Compound  Space group  Case  Method  Result  observed
Al2SiO5  #141  -  HSE06  theoretical band gap 7.50 eV  Al2SiO5 (Pnma): band gap 9.1 eV (single crystal, XPS valence edge plus core-level electron energy loss onset)
BiCuTe2  P3m1  temperature: 300, bands: hse06, carriers: holes, doping: 19  AMSET without the carriers' screening of phonons (r2SCAN's bands fitted to HSE06's, with spin-orbit coupling)  mobility of holes at 300 K by AMSET 152 cm²/(V s); mobility of holes at 300 K by AMSET along the second-best axis 197 cm²/(V s); share of polar phonons in the pure crystal's scattering of holes at 300 K 94 %; rate at which polar phonons scatter holes in the pure crystal at 300 K 50.7 per ps; mobility with 10¹⁹ holes per cm³ at 300 K by AMSET 141 cm²/(V s); conductivity with 10¹⁹ holes per cm³ at 300 K by AMSET 235 S/cm  -